Simulation summary

tetragonal Zn4Hf4BiSb3 in I4mm by BEEF-vdW => density of states within about 0.4 eV of the Fermi level 0.398 states/eV per atom
berndtite (SnS2) in P-3m1 by rev-vdW-DF2 (remark: doubtful: two programs disagree under rev-vdW-DF2) => lattice thermal conductivity along the c axis at 300 K 2.028 W/(m K) [experiment: SnS2 (P-3m1): thermal conductivity = 3.45 W/(m K) (nanostructure, 16 nm, in the basal plane, 295 K, microfabricated thermoelectric measurement platform)]
tetragonal TiNbZn2 in P4/mmm, under uniaxial strain of +1% in the [100] direction by PET-MAD-S 1.6 (machine-learned potential) => volume 15.5 Å³ per atom
monoclinic Zr2TiS5Se in Cm by r2SCAN+rVV10 => energy of formation -1.72 eV per atom
tetragonal CuPt2Zn in I-4m2 by PET-OMat-S (machine-learned potential) => elastic constant C44 47.44 GPa, Poisson's ratio (Hill average) 0.401, longitudinal speed of sound in a polycrystal 3.848 km/s, transverse speed of sound in a polycrystal 1.564 km/s, elastic Debye temperature 216.6 K
tetragonal Mg2CdZn2Se5 in I-4m2 by optB86b-vdW => theoretical smallest direct gap 1.463 eV
rhombohedral CaLa2SnO6 in R3 by r2SCAN => volume 14.5 Å³ per atom
tetragonal NaBaSF in P4/nmm, +3.6% [001] uniaxial strain, lateral dimensions fixed by LDA => theoretical band gap 2.83 eV
Zr4Ta in P-1 by HSE06 (remark: doubtful: it relaxed to a cell whose proportions differ from the given one's by over 8%) => volume 22.2 Å³ per atom
orthorhombic Sr2HfO4 in Pbam by N12-SX => theoretical band gap 5.23 eV
CuAu-ordered CuAlSe2 in P-4m2, under uniaxial strain of +0.8% in the [110] direction by GW (G0W0@HSE06) => theoretical smallest direct gap 2.330 eV [experiment: unstrained CuAlSe2 (chalcopyrite, I-42d): band gap = 2.67 eV (298 K)]
antiperovskite La3AlC by r2SCAN => lattice constant a 5.219 Å, density 5.324 g/cm³, mean distance to the nearest neighbour 2.826 Å, mean distance from Al to its 12 nearest neighbours 3.690 Å
CsClF6 in R-3, -0.8% biaxial strain in the (0001) plane by HSE06 => theoretical smallest direct gap 4.584 eV
K2TlAsCl6 in R3, +0.8% biaxial strain in the (11-20) plane by r2SCAN => lowest optical phonon at the zone centre (negative if imaginary) 39.49 cm⁻¹
hexagonal Ta2NbB6 in P6/mmm by SevenNet-0 (machine-learned potential) (remark: without LO-TO splitting) => top optical phonon 859 cm⁻¹
orthorhombic ZrRuPtZn in Pmmm by SG4 => density of states within about 0.2 eV of the Fermi level 0.178 states/eV per atom, mean Fermi velocity 5.534 10⁵ m/s
hexagonal Ta2As in P-62m by PET-MAD-S 1.6 (machine-learned potential) => energy of formation -0.36 eV per atom
trigonal BaSi2 in P-3m1, at 6 GPa by r2SCAN => resistivity times mean free path, ρλ (in the basal plane) 17.91 10⁻¹⁶ Ω m², resistivity times mean free path, ρλ (along c) 26.46 10⁻¹⁶ Ω m²
tetragonal CsCa4P2As in P4/mmm by B3LYP => theoretical smallest direct gap 1.999 eV
cubic Laves phase ZrCr2 by r2SCAN+rVV10 => energy of formation 0.16 eV per atom
trigonal GeS2 in P3121, under biaxial strain of +1.5% in the (0001) plane by PBEsol (remark: without LO-TO splitting) => top optical phonon 392 cm⁻¹
PbTe in P63/mmc by LDA => volume 33.2 Å³ per atom [experiment: PbTe (Fm-3m): volume = 33.60 Å³/atom (diffraction)]
Ba2FeTaO6 in Fm-3m by r2SCAN (remark: not the ground state) => energy of formation -2.92 eV per atom
TiPd2Zn in I4/mmm by r2SCAN => energy of formation -0.64 eV per atom
orthorhombic ScZn2 in Imma, using the TmZn2 cell parameters by HSEsol => density of states within about 0.4 eV of the Fermi level 0.490 states/eV per atom
trigonal Sn2GeSi9 in P3m1 by HSE12 => volume 22.4 Å³ per atom
tetragonal ZrSc7Sn4 in I-42m by PBEsol => elastic constant C33 172.1 GPa, elastic constant C44 32.95 GPa, Poisson's ratio (Hill average) 0.289, longitudinal speed of sound in a polycrystal 4.842 km/s, transverse speed of sound in a polycrystal 2.638 km/s, elastic Debye temperature 308.2 K
tetragonal LiBaScSb2 in I-4m2 by PBEsol (remark: without LO-TO splitting) => top optical phonon 347 cm⁻¹
trigonal Ce2O2S in P-3m1, using the Sm2O2S cell parameters by LDA => density of states within about 0.2 eV of the Fermi level 2.291 states/eV per atom, spin polarisation near the Fermi level 53.30 %, largest spin moment on one atom 0.569 μB
tetragonal SrAg2Se2 in I4/mmm by PBEsol => mean electron mass 0.08 electron masses
tetragonal RbAgTe in P4/nmm by BEEF-vdW (remark: doubtful) => hole mass (harmonic mean over directions) 0.393 m_e
rhombohedral SnSi3 in R-3m, under biaxial strain of -1.5% in the (0001) plane by CHGNet 0.3.0 (machine-learned potential) => volume 23.6 Å³ per atom